Calculated properties

[DFT-LDA] Sc2InN3 (space group Immm), (001) surface, 14.4 Å film: computed E_g^dir = 0.278 eV
[r2SCAN+rVV10] AgBP2S6 (space group C2), two-dimensional (2D) nanosheet, thickness of 3 layers: computed E_g^dir = 1.388 eV
[PBE0@PBE] beta-TaNO (space group P21/c), (001) surface, 5.2 Å film: computed E_g^dir = 3.798 eV; vs observed: bulk TaNO (P21/c): smallest direct gap = 2.67 eV (powder, optical)
[RPBE+D3] BiSb3Se3Te3 (space group Cm), two-dimensional (2D) nanosheet, thickness of 2 layers: computed E_g^dir = 0.405 eV